Calculated properties

According to GGA-PBEsol, ordered Sn₀.₂₅Si₀.₇₅ [P3m1, no. 156] (+0.75% isotropic strain within the (0001) plane) has a strain energy per atom of 1.281 meV atom⁻¹ and a mean in-plane stress σ∥ (positive = tensile) of 1.268 GPa.

At the r²SCAN level, cubic InP [F4̄3m, no. 216] (shear strain of +3.6% between the [001] and [110] directions) shows a lowest zone-center optical phonon frequency (negative if imaginary) of 292.0 cm^-1.

At the HSE level, SrCd₂O₃ [Immm, no. 71] (at the lattice parameters of SrZn₂O₃) shows a calculated band-gap energy of 1.44 eV.

According to r²SCAN, Ta5Cr [P4/mmm] has a DOS within ~0.2 eV of EF of 1.199 states/eV per atom.

According to PBEsol+D3(BJ), CdP₂ [Pna2₁, no. 33] (under uniaxial strain of -1.5% in the [010] direction, other dimensions fixed) has a calculated lowest direct band-gap energy E_dir of 1.767 eV. Measurements on unstrained CdP2 (P43212) find a band gap of 2.02 eV (single crystal, 293 K).

According to PET-OMAD-S (machine-learned potential), In4AlP4Sb [Imm2] (+0.75% uniaxial strain along [010]) (remark: without LO-TO splitting) has a highest-frequency Γ mode without LO–TO splitting of 386 cm^-1.

According to r2SCAN+SOC, Ga3AlNSb3 [Pmm2] has a volume per atom of 23.7 Å³ per atom.

According to r²SCAN, La₂Rh [R3̄m, no. 166] (-0.8% isotropic strain within the (0001) plane) (remark: without LO-TO splitting) has a highest-frequency Γ mode without LO–TO splitting of 129 cm^-1.

At the r²SCAN level, Pd₂AgSn [P4/mmm, no. 123] (at the lattice parameters of Au₂AgSn) shows a DOS within ~0.2 eV of EF of 0.374 states/eV per atom, a direction-averaged Drude plasma frequency of 5.831 eV, a Drude ħω_p (ab-plane component) of 6.462 eV, a c-axis unscreened plasma energy of 4.299 eV, a ρ0λ averaged over transport directions of 12.19 10⁻¹⁶ Ω m² and a (ρλ)_ab of 10.02 10⁻¹⁶ Ω m².

At the mBJ level, Mg₆GeO₈ [Fm3̄m, no. 225] shows a calculated lowest direct band-gap energy E_dir of 6.641 eV.

According to SOGGA11, Cu₂In [Cmcm, no. 63] has a formation energy from the elements of 0.00 eV/atom. In experiments on Cu2In (η, P63/mmc), the formation enthalpy is -0.0829 eV/atom.

At the r²SCAN level, hexagonal Mn₃Ge [P6₃/mmc, no. 194] (-0.75% strain applied along the [0001] axis) shows a DOS within ~0.2 eV of EF of 0.715 states/eV per atom, a spin polarisation in the vicinity of the Fermi level of -24.45 %, a highest spin moment of any atom of 3.549 Bohr magnetons, a strain energy per atom of 0.404 meV atom⁻¹ and an applied uniaxial stress (σ > 0 for tension) of -1.324 GPa. When unstrained Mn3Ge (hexagonal, breathing kagome, P63/mmc) is measured, the ordered moment is 2.2 μB (for Mn, 10 K, polarized neutron diffraction).

At the r²SCAN level, LaScS₂ [R3̄m, no. 166] (at the lattice parameters of LaYS₂) shows a lowest zone-center optical phonon frequency (negative if imaginary) of 63.07 cm^-1, a phonon-limited basal-plane resistivity at room temperature of 41.08 uOhm cm, a c-axis resistivity due to electron-phonon scattering at room temperature of 35.21 uOhm cm, a λep of 0.632 and a mean free path of electrons at room temperature of 3.531 nm.

At the HISS level, Nd₃SiN [Pm3̄m, no. 221] (remark: doubtful: the cells may be in different spin or electronic states, so their differences needn't come from the stated change) shows a volume per atom of 23.0 Å³ per atom.

According to GGA-PBEsol, Pt₇Ga [Fm3̄m, no. 225] has an electron-phonon resistivity at 300 K of 19.9 uOhm cm.

At the GGA-PBEsol level, BaCd₂Pb₃S₆ [C2/m, no. 12] (remark: doubtful) shows an average high-frequency dielectric constant of 10.96 and a long-wavelength index of refraction (isotropic average) of 3.310.

At the r²SCAN level, Ga5N2P2Sb [R3m] shows a formation energy from the elements of -0.13 eV/atom.

At the rev-vdW-DF2 level, Sr₂Pd [Fm3̄m, no. 225] shows a Hill shear modulus of 11.47 GPa, a Hill-averaged Young's modulus of 30.49 GPa, a second-order elastic constant C11 of 70.94 GPa, a second-order elastic constant C12 of 9.21 GPa, a second-order elastic constant C44 of 5.03 GPa and a Poisson's ratio from the Hill-averaged bulk and shear moduli of 0.329.

At the DD-RSH-CAM level, ordered Mg₀.₅Hg₀.₅S [R3̄m, no. 166] (4 GPa) shows a calculated band-gap energy of 2.57 eV.

According to PET-OMat-S (machine-learned potential), B2 CoFe (-1% isotropic strain within the (111) plane) (remark: without LO-TO splitting) has a highest-frequency Γ mode without LO–TO splitting of 248 cm^-1.

According to HSE, TaIr [P4/mmm, no. 123] has a volume per atom of 15.7 Å³ per atom. As measured, TaIr (Pmma) has a volume of 15.47 Å³/atom (diffraction).

At the WC level, KCaYF₆ [P6̄, no. 174] shows a calculated band-gap energy of 7.42 eV.

According to GGA-PBEsol, NiAu2Cu [Pmmm] (remark: doubtful: it relaxed to a cell whose proportions differ from the given one's by over 8%) has a lowest zone-center optical phonon frequency (negative if imaginary) of 78.21 cm^-1.

At the DD-r2SCANH level, Bi₃AsSe₃Te₃ [R3m, no. 160] shows a calculated lowest direct band-gap energy E_dir of 0.783 eV.

According to BLYP, CdZn3Sn2O8 [R-3m] (remark: doubtful) has a mh* (harmonic average over directions) of 1.633 m0.

According to MS-PBEl, Cs₂NaGaH₆ [Fm3̄m, no. 225] has a formation energy from the elements of -0.12 eV/atom.

At the MACE-MPA-0 (machine-learned potential) level, Mo2TiSi3 [Amm2] (remark: without LO-TO splitting) shows a highest-frequency Γ mode without LO–TO splitting of 363 cm^-1.

At the r2SCAN+D3(BJ) level, Te [Fmmm, no. 69] shows a density ρ of 6.861 g/cm³, a nearest-neighbor distance averaged over all atoms of 3.023 Å, a lattice parameter a of 4.295 Å, a lattice parameter b of 4.608 Å, a cell parameter along the c axis of 12.48 Å and a first-shell ⟨d⟩ at the Te site of 3.023 Å. As measured, Te (rhombic) has a density of 6.24 g/cm³ (293 K).

At the SCAN level, Co₃GeAl₂ [P4/mmm, no. 123] shows a DOS within ~0.2 eV of EF of 0.343 states/eV per atom, a spin polarisation in the vicinity of the Fermi level of 47.41 % and a highest spin moment of any atom of 0.712 Bohr magnetons.

According to HSE, GaHBr [C2/m, no. 12] has a calculated lowest direct band-gap energy E_dir of 2.864 eV.

At the GGA-PBEsol level, MgAgPdAu [Pmmm, no. 47] shows a DOS within ~0.2 eV of EF of 0.204 states/eV per atom, a mean magnitude of the group velocity on the Fermi surface of 8.806 10⁵ m/s, a Hill shear modulus of 53.01 GPa, a Hill-averaged Young's modulus of 140.1 GPa, a direction-averaged Drude plasma frequency of 5.418 eV and a ρ0λ averaged over transport directions of 17.69 10⁻¹⁶ Ω m².

According to r²SCAN, ordered Sn₀.₅Ge₀.₅Pb₂ [P3m1, no. 156] has a formation energy from the elements of 0.18 eV/atom.